Calculated properties

According to SevenNet-0 (machine-learned potential), tetragonal LiBa2SbO4 (P4/mmm) has a formation energy per atom of -1.9 eV/atom.

According to optB88-vdW, orthorhombic InAuClBr (Amm2) has a formation energy per atom of -0.6 eV/atom.

At the r2SCAN meta-GGA level, tetragonal intermetallic TiMn4Al8 (I4/mmm) (remark: doubtful: it includes the strain energy of another functional's geometry) shows a formation energy per atom of -0.2 eV/atom.

According to DFT (PBE), cubic intermetallic CoPd (Pm-3m) has a formation energy per atom of 0.2 eV/atom.

According to DFT-LDA, monoclinic LaAsO3 (P21/m) (remark: doubtful: it includes the strain energy of another functional's geometry) has a formation energy per atom of -2.7 eV/atom.

At the DFT (PBE) level, monoclinic intermetallic Sm2Mn2Fe13Al2 (C2/m) shows a formation energy per atom of 0.0 eV/atom.

According to DFT (PBEsol), rhombohedral intermetallic Ti3MoCo8 (R3m) has a formation energy per atom of -0.3 eV/atom.

At the PET-OMAD-S (machine-learned potential) level, rhombohedral beryllium mercury cadmium telluride (BeHg2Cd2Te5) (R3m) shows a formation energy per atom of -0.2 eV/atom.

According to PBE+U, Li4Cr3Ni3O12 (F222) has a formation energy per atom of -1.8 eV/atom.

At the r2SCAN+D3(BJ) level, LiAsBr4 (C2/m) shows a formation energy per atom of -1.1 eV/atom.

According to DFT (PBE), TaRu3 (P63/mmc) has a formation energy per atom of -0.2 eV/atom.

Measurements on CuSbSe2 (Pnma) find a formation enthalpy of -98.5 kJ/mol (298 K, EMF). According to r2SCAN meta-GGA, chalcostibite-type copper antimony diselenide (remark: doubtful: it includes the strain energy of another functional's geometry) has a formation energy per atom of -0.2 eV/atom.

Measurements on Na2WO4 (Fd-3m) find a formation enthalpy of -1541.8 kJ/mol (cubic, 298 K). At the r2SCAN meta-GGA level, cubic sodium tungstate (Fd-3m) (remark: doubtful: it includes the strain energy of another functional's geometry) shows a formation energy per atom of -2.3 eV/atom.

According to SevenNet-l3i5 (machine-learned potential), cubic manganese antimonide (Mn3Sb) (Pm-3m) has a formation energy per atom of 0.0 eV/atom.

According to rSCAN, GeSiO4 (Cmmm) (remark: doubtful: it includes the strain energy of another functional's geometry) has a formation energy per atom of -2.4 eV/atom.

According to DFT-LDA, orthorhombic barium strontium copper oxide (BaSrCuO3) (Imm2) (remark: doubtful: it includes the strain energy of another functional's geometry) has a formation energy per atom of -2.3 eV/atom.

At the DFT-LDA level, InAl4Sb5 (R3m) (remark: doubtful: it includes the strain energy of another functional's geometry) shows a formation energy per atom of -0.1 eV/atom.

According to DFT (PBE), tetragonal Zr2HfCN2 (I4mm) has a formation energy per atom of -1.5 eV/atom.

At the MACE-MPA-0 (machine-learned potential) level, LiHTaNbO6 (R3) shows a formation energy per atom of -2.4 eV/atom.

According to optB88-vdW, tetragonal cadmium tin sulfide (CdSnS2) (P4mm) has a formation energy per atom of -0.5 eV/atom.

According to MACE-MPA-0 (machine-learned potential), orthorhombic manganese nickel nitride (Mn2Ni2N) (Cmmm) has a formation energy per atom of -0.2 eV/atom.

According to PBE+D3(BJ), monoclinic rubidium strontium lead bromide (Rb2SrPbBr6) (P21/c) (remark: doubtful: it includes the strain energy of another functional's geometry) has a formation energy per atom of -1.9 eV/atom.

According to r2SCAN+D3(BJ), hexagonal B4N3P (P-6m2) has a formation energy per atom of -0.3 eV/atom.

At the PET-OMAD-S (machine-learned potential) level, monoclinic NbTiGe2Si2 (C2) shows a formation energy per atom of -0.6 eV/atom.

At the r2SCAN meta-GGA level, orthorhombic intermetallic PtCu5Al6 (Pmmm) shows a formation energy per atom of -0.3 eV/atom.

At the DFT (PBE) level, hexagonal ZrSiC2 (P63mc) shows a formation energy per atom of 0.0 eV/atom.

According to DFT (PBE), rhombohedral iron manganese oxide (FeMnO3) (R-3) has a formation energy per atom of -1.5 eV/atom.

Measurements on RuGa (Pm-3m) find a formation enthalpy of -0.3669 eV/atom (powder, high-temperature direct synthesis calorimetry). According to DFT (PBEsol), CsCl-type RuGa has a formation energy per atom of -0.3 eV/atom.

At the DFT (PBE) level, pyrite-type platinum diphosphide (remark: doubtful: it includes the strain energy of another functional's geometry) shows a formation energy per atom of -0.7 eV/atom.

At the DFT-LDA level, rhombohedral scandium aluminum nitride (ScAlN2) (R-3m) shows a formation energy per atom of -1.9 eV/atom.

At the SevenNet-0 (machine-learned potential) level, Ag2SnF6 (P-31m) shows a formation energy per atom of -1.8 eV/atom.

At the revPBE level, triclinic Ge2BiSbTe5 (P1) (P1 order with 56% unlike pairs) (remark: doubtful: it includes the strain energy of another functional's geometry) shows a formation energy per atom of -0.1 eV/atom.